Computed values

VF2 (P42/mnm), +1% biaxial strain in the (001) plane by LDA (remark: doubtful) => lowest optical phonon at the zone centre (negative if imaginary) -54.65 cm⁻¹
WMoS<sub>4</sub> (P-6m2) by PET-OMAD-S+D3(BJ) (machine-learned potential) => lowest optical phonon at the zone centre (negative if imaginary) 37.34 cm⁻¹
GaSbP<sub>2</sub> (P-4m2) by PBEsol => lowest optical phonon at the zone centre (negative if imaginary) 37.98 cm⁻¹
Te<sub>2</sub>MoO<sub>9</sub> (Cmmm) by CHGNet 0.3.0 (machine-learned potential) => lowest optical phonon at the zone centre (negative if imaginary) -177.5 cm⁻¹
Zn2CdHgS4 (P-42m) by Stillinger-Weber (force field) => lowest optical phonon at the zone centre (negative if imaginary) 95.16 cm⁻¹
Au<sub>3</sub>Cd (Fm-3m) by r²SCAN => lowest optical phonon at the zone centre (negative if imaginary) 76.51 cm⁻¹
W2SeTe3 (P-6m2) by LDA => lowest optical phonon at the zone centre (negative if imaginary) 16.54 cm⁻¹
PaOBr3 (C2/m), +3.6% shear strain between [100] and [010] by r2SCAN+D3(BJ) => lowest optical phonon at the zone centre (negative if imaginary) 25.77 cm⁻¹
Al<sub>3</sub>AsSb<sub>2</sub> (Imm2), -3% biaxial strain in the (001) plane by PBE => lowest optical phonon at the zone centre (negative if imaginary) 60.96 cm⁻¹
4H-silicon carbide, +1.2% biaxial strain in the (0001) plane by PBE => lowest optical phonon at the zone centre (negative if imaginary) 190.8 cm⁻¹, mean electronic relative permittivity 7.183; vs lab value: unstrained SiC (4H, P63mc): electronic permittivity = 6.56 (in the basal plane)
Al<sub>2</sub>NP (P3m1) by LDA => lowest optical phonon at the zone centre (negative if imaginary) 146.9 cm⁻¹
InP (P63mc), at 10 GPa by r2SCAN+D4 => lowest optical phonon at the zone centre (negative if imaginary) 36.15 cm⁻¹, mean electronic relative permittivity 8.666; vs lab value: InP (zincblende, F-43m) at ambient pressure: electronic permittivity = 9.5 (298 K)
ZnSnH<sub>6</sub> (Imma) by PET-OMat-S (machine-learned potential) => lowest optical phonon at the zone centre (negative if imaginary) -78.10 cm⁻¹
chalcopyrite magnesium silicon phosphide by PBE => lowest optical phonon at the zone centre (negative if imaginary) 122.3 cm⁻¹, mean electronic relative permittivity 8.591, long-wavelength refractive index (mean over directions) 2.931; vs lab value: electronic permittivity = 7.423 (single crystal, in the basal plane, ellipsometry)
In<sub>2</sub>AlAs<sub>3</sub> (I-4m2) by PET-OMAD-S (machine-learned potential) => lowest optical phonon at the zone centre (negative if imaginary) 49.77 cm⁻¹
CaTaNb<sub>2</sub>O<sub>6</sub> (Amm2) by SevenNet-l3i5 (machine-learned potential) => lowest optical phonon at the zone centre (negative if imaginary) 43.73 cm⁻¹
hcp thallium, +1% biaxial strain in the (0001) plane by PBE (remark: doubtful: the k-mesh, or the interpolation on it, may be too coarse) => lowest optical phonon at the zone centre (negative if imaginary) 31.11 cm⁻¹
InBN<sub>2</sub> (P3m1) by PBEsol => lowest optical phonon at the zone centre (negative if imaginary) 175.3 cm⁻¹
Re<sub>2</sub>Se<sub>3</sub>Te (P-3m1) by PBE+D3(BJ) => lowest optical phonon at the zone centre (negative if imaginary) 17.80 cm⁻¹
GaTe, sheet by LDA => lowest optical phonon at the zone centre (negative if imaginary) 42.88 cm⁻¹
HfTiN2 (P4/mmm), -0.8% uniaxial strain along [110] by PBEsol => lowest optical phonon at the zone centre (negative if imaginary) 205.3 cm⁻¹
B20 cobalt monogermanide by r²SCAN => lowest optical phonon at the zone centre (negative if imaginary) 145.2 cm⁻¹
RuBiFe<sub>2</sub>O<sub>6</sub> (R3) by PET-OMat-S (machine-learned potential) => lowest optical phonon at the zone centre (negative if imaginary) 105.4 cm⁻¹
WVC (Pna2<sub>1</sub>) by PET-OMat-S (machine-learned potential) => lowest optical phonon at the zone centre (negative if imaginary) 113.5 cm⁻¹